Calculated properties

orthorhombic Ge2N2O in Imm2, +1% biaxial strain in the (100) plane / HSE06@PBE / computed min. direct gap: 4.347 eV
monoclinic C24H16 in P2_1, at 2 GPa / HSE06+D3(BJ) / computed min. direct gap: 1.323 eV / orientationally averaged effective hole mass (harmonic average): 2.059 m0; vs observed: C24H16 (P21): optical gap 2.21 eV (film, UV-vis absorption onset)
hexagonal SbCl5 in P6_3/mmc / HSE06+D3 / computed min. direct gap: 3.167 eV
rhombohedral chromium oxide CrO2 in R3m / TASK (remark: doubtful: the gap is so narrow that the bands may be crossed or inverted) / computed min. direct gap: 1.504 eV
trigonal Mg2Sc2S3Te2 in P-3m1, on the lattice of Mg2Al2S3Te2 / HSE12 / computed min. direct gap: 2.667 eV
rhombohedral potassium aluminum tantalum oxide KAl2TaO6 in R-3 / M06-HF / computed min. direct gap: 13.03 eV
C20H16 in P-1, at 1.5 GPa / r2SCAN+D3(BJ) (remark: doubtful: the cell isn't fully relaxed) / computed min. direct gap: 2.964 eV
RbBrCl2 in R-3m, +2% biaxial strain in the (0001) plane, other dimensions held / rSCAN / computed min. direct gap: 3.003 eV
trigonal La2S2Te in P-3m1 / r2SCANh / computed min. direct gap: 3.118 eV
monoclinic strontium gold oxide SrAuO2 in C2/m, -1.5% uniaxial strain along [010] / DFT-HSE06 / computed min. direct gap: 3.011 eV / strain energy: 1.847 meV atom⁻¹ / uniaxial stress (tension positive): -2.333 GPa
tetragonal magnesium telluride MgTe in P4_2/mnm, -0.5% uniaxial strain along [100] / DFT-HSE06 / computed min. direct gap: 3.282 eV / median energy of optical excitations: 6.050 eV / strain energy: 0.018 meV atom⁻¹ / uniaxial stress (tension positive): -0.038 GPa; vs observed: unstrained MgTe (zincblende, F-43m): band gap 3.4 eV (direct, low temperature)
triclinic MgLiCuSnSTe3 in P1 / GW (G0W0 from r2SCAN) / computed min. direct gap: 1.320 eV / median energy of optical excitations: 4.893 eV